DFT results

formula	space group	system	functional	remark	maximum zone-center phonon frequency (no LO-TO splitting) [cm^-1]	measured
In4Sn2TeS	I-4	on the lattice of Ga4Sn2TeS	PET-MAD-S 1.6 (machine-learned potential)	without LO-TO splitting	308	-
CaMg5As4	P-3m1	-	DFT-LDA	without LO-TO splitting	290	-
SrBe₂As₂ (strontium beryllium arsenide)	I4/mmm	-	BEEF-vdW	without LO-TO splitting	513	-
Ti₂Te (titanium telluride)	P6₃/mmc	in the Pt₂Te lattice	MACE-MPA-0 (machine-learned potential)	without LO-TO splitting	278	-
KCuS (potassium copper sulfide)	Pnma	-	HSE06 hybrid DFT	without LO-TO splitting	412	-
Al₃PAs₂	I4̄m2	-	GFN1-xTB (tight binding)	without LO-TO splitting	401	-
Ca₂LuWO₆ (calcium lutetium tungsten oxide)	C2/m	in the Sr₂LuWO₆ lattice	PET-OMAD-S (machine-learned potential)	without LO-TO splitting	704	-
Ag₃TiF₇ (silver titanium fluoride)	Cm	-	r2SCAN meta-GGA	without LO-TO splitting	554	-
HgZn₃STe₃	R3m	in the HgCd₃STe₃ lattice	PET-OMAD-S+D3(BJ) (machine-learned potential)	without LO-TO splitting	266	-
Co₂SbAsS₂	P2₁	+2% [001] uniaxial strain	PET-OMat-S+D3(BJ) (machine-learned potential)	without LO-TO splitting	383	-
Ga2MoWO8F2	P-4m2	+1.6% uniaxial strain along [100]	DFT (PBEsol)	without LO-TO splitting	996	-
NiPtF₆ (nickel platinum fluoride)	R3̄	+1.5% biaxial strain parallel to (101̄0), zero out-of-plane strain	SevenNet-0 (machine-learned potential)	without LO-TO splitting	580	-
Cd2Sn2S3Te	Amm2	-	r²SCAN+rVV10	doubtful: it relaxed to a cell whose proportions differ from the given one's by over 8%; without LO-TO splitting	276	-
Li₂AuCuTe₂ (lithium gold copper telluride)	P6̄m2	-	MACE-MPA-0 (machine-learned potential)	without LO-TO splitting	230	-
intermetallic ScZrRuFe	F4̄3m	-2.25% biaxial strain parallel to (001), zero out-of-plane strain	r2SCAN meta-GGA	without LO-TO splitting	286	-
Sr₂AlNbO₆ (strontium aluminum niobium oxide)	Fm3̄m	+3% isotropic strain within the (111) plane	DFT (PBEsol)	without LO-TO splitting	788	-
Al₃SbTe₂	Immm	-	PET-OMAD-S (machine-learned potential)	without LO-TO splitting	222	-
Mg₂YSbO₆	R3̄	in the Mg₂BiSbO₆ lattice	r²SCAN+D3(BJ)	without LO-TO splitting	667	-
CdSiN₂	I4̄2d	-2.4% isotropic strain within the (001) plane	PET-MAD-S 1.6+D3(BJ) (machine-learned potential)	without LO-TO splitting	941	-
KNaAsH	P3m1	-	DFT (PBEsol)	without LO-TO splitting	1864	-
chalcopyrite CuBSe₂	-	-	HISS+SOC	without LO-TO splitting	634	-
intermetallic CaCu₄Bi₂	R3̄m	-	HSE06 hybrid DFT	without LO-TO splitting	163	-
intermetallic TaNb₂Au₆	R3̄m	-	PET-MAD-S 1.6 (machine-learned potential)	without LO-TO splitting	183	-
intermetallic Pt₂Au₃	R3̄m	+2% isotropic strain within the (0001) plane	DFT (PBEsol)	without LO-TO splitting	172	-
Mg5ZnTe6	P-31m	+2% uniaxial strain along [0001]	PBEsol+D3(BJ)	without LO-TO splitting	300	-
CsNbCl6	R-3	at 6 GPa	DFT (PBEsol)	without LO-TO splitting	387	-
CaTe (calcium telluride)	P6₃/mmc	-	HSE06 hybrid DFT	without LO-TO splitting	252	-
2H-TaS₂	-	+3% biaxial strain parallel to (0001), zero out-of-plane strain	r²SCAN+D3(BJ)	without LO-TO splitting	398	unstrained TaS2 (2H, P63/mmc): highest zone-centre phonon = 404 cm⁻¹ (single crystal, 300 K, Raman spectroscopy)
C15 TiCo2	Fd-3m	+3% biaxial strain in the (110) plane	HSE06 hybrid DFT	without LO-TO splitting	370	-
InGa₃As₃N	Pm	+3.6% [001] uniaxial strain	r2SCAN meta-GGA	without LO-TO splitting	549	-
Y2Ir2Cu	Immm	-4.5% uniaxial strain along [010]	r2SCAN meta-GGA	without LO-TO splitting	212	-
Cd₂HgS₂Te	P3m1	-	HSE06 hybrid DFT	without LO-TO splitting	288	-